{"compound": "BiScIrO6", "space_group": "Pna21", "method": "r2SCAN+rVV10", "largest atom-resolved magnetic moment [Bohr magnetons]": 0.95, "volume magnetization μ_0M [T]": 0.00, "ferromagnetic stabilization energy relative to the lowest competing magnetic order [meV per magnetic atom]": -145}
{"compound": "Fe₃InGaO₆", "space_group": "P1", "method": "r2SCAN+U", "largest atom-resolved magnetic moment [Bohr magnetons]": 3.33, "volume magnetization μ_0M [T]": 0.00, "ferromagnetic stabilization energy relative to the lowest competing magnetic order [meV per magnetic atom]": -71}
{"compound": "Sr₃VSb₃", "space_group": "Pnma", "method": "r2SCAN", "largest atom-resolved magnetic moment [Bohr magnetons]": 1.92, "volume magnetization μ_0M [T]": 0.00, "ferromagnetic stabilization energy relative to the lowest competing magnetic order [meV per magnetic atom]": -6}
{"compound": "Fe₂CoNi₅Al₄", "space_group": "P-3m1", "method": "r2SCAN", "largest atom-resolved magnetic moment [Bohr magnetons]": 3.04, "volume magnetization μ_0M [T]": 0.00, "magnitude of the spin polarisation P at the Fermi energy [%]": 0.00, "ferromagnetic stabilization energy relative to the lowest competing magnetic order [meV per magnetic atom]": -8}
{"compound": "CuFeO₂", "space_group": "I-42d", "method": "r2SCAN+U", "largest atom-resolved magnetic moment [Bohr magnetons]": 3.65, "volume magnetization μ_0M [T]": 0.00, "ferromagnetic stabilization energy relative to the lowest competing magnetic order [meV per magnetic atom]": -175, "experiment": "CuFeO2 (delafosite, R-3m): ordered moment = 4.4 μB (for Fe); CuFeO2 (delafossite, rhombohedral, R-3m): saturation moment per atom = 1.25 μB (powder, in a saturating field, 8 K, pulsed-field magnetization)"}
{"compound": "CaCo₃Cu₅", "space_group": "Amm2", "method": "r2SCAN", "remark": "the magnetic order is undecided", "largest atom-resolved magnetic moment [Bohr magnetons]": 1.96, "volume magnetization μ_0M [T]": 0.52, "magnitude of the spin polarisation P at the Fermi energy [%]": 36, "ferromagnetic stabilization energy relative to the lowest competing magnetic order [meV per magnetic atom]": 0.0}
{"compound": "V₂Cr₄Ga₃N₃", "space_group": "Cmcm", "method": "r2SCAN", "largest atom-resolved magnetic moment [Bohr magnetons]": 2.31, "volume magnetization μ_0M [T]": 0.00, "magnitude of the spin polarisation P at the Fermi energy [%]": 0.00}
{"compound": "Mn₂SnGe", "space_group": "Imm2", "method": "r2SCAN", "largest atom-resolved magnetic moment [Bohr magnetons]": 3.49, "volume magnetization μ_0M [T]": 0.00, "magnitude of the spin polarisation P at the Fermi energy [%]": 0.00, "ferromagnetic stabilization energy relative to the lowest competing magnetic order [meV per magnetic atom]": -43}